Calculated properties

* rock-salt PbTe (space group Fm-3m, #225): LDA (remark: without LO-TO splitting) ω_max(Γ) 54 cm-1 [lab value: highest zone-centre phonon = 18 cm⁻¹ (rock salt, 5 K, optical spectroscopy)]
* HgBiS2 (mercury bismuth sulfide) (space group P3m1, #156): PET-OMAD-S (machine-learned potential) (remark: without LO-TO splitting) ω_max(Γ) 277 cm-1
* C, two-dimensional crystal, both in-plane lattice constants changed by +0.8%: SCAN (remark: without LO-TO splitting) ω_max(Γ) 1542 cm-1
* Hf6NbC4N3 (space group R3m, #160): PET-OMAD-S (machine-learned potential) (remark: without LO-TO splitting) ω_max(Γ) 680 cm-1
* CdO (cadmium oxide), two-dimensional crystal: PBEsol (remark: without LO-TO splitting) ω_max(Γ) 375 cm-1
* LaAsO4 (space group I41/amd, #141), pressure: 12 GPa: PET-OMat-S+D3(BJ) (machine-learned potential) (remark: without LO-TO splitting) ω_max(Γ) 900 cm-1
* RuCoPtRh intermetallic (space group P4mm, #99): SevenNet-0 (machine-learned potential) (remark: without LO-TO splitting) ω_max(Γ) 311 cm-1
* cubic SnHfO3: PBEsol (remark: without LO-TO splitting) ω_max(Γ) 595 cm-1
* Cr4VN5 (chromium vanadium nitride) (space group R-3m, #166): PET-OMat-S (machine-learned potential) (remark: without LO-TO splitting) ω_max(Γ) 590 cm-1
* In5P4As (space group I-4, #82): PBEsol (remark: without LO-TO splitting) ω_max(Γ) 333 cm-1
* zinc-blende GaAs, +1.5% [110] uniaxial strain: LDA (remark: without LO-TO splitting) ω_max(Γ) 273 cm-1 [lab value: unstrained GaAs (F-43m): highest zone-centre phonon = 269 cm⁻¹ (far-infrared ellipsometry)]
* SnCdSTe (space group R3m): PBE (remark: without LO-TO splitting) ω_max(Γ) 161 cm-1
* rutile TiO2, -2% [001] uniaxial strain: MACE-MPA-0 (machine-learned potential) (remark: without LO-TO splitting) ω_max(Γ) 761 cm-1 [lab value: unstrained TiO2 (rutile, P42/mnm): highest zone-centre phonon = 826 cm⁻¹ (Raman)]
* Ga4TeSeS2 (space group P3m1): SevenNet-0+D3(BJ) (machine-learned potential) (remark: without LO-TO splitting) ω_max(Γ) 295 cm-1
* GaAlNP (space group P3m1, #156): LDA (remark: without LO-TO splitting) ω_max(Γ) 556 cm-1
* LaY2LuO6 (lanthanum yttrium lutetium oxide) (space group Pm, #6): PBEsol (remark: without LO-TO splitting) ω_max(Γ) 576 cm-1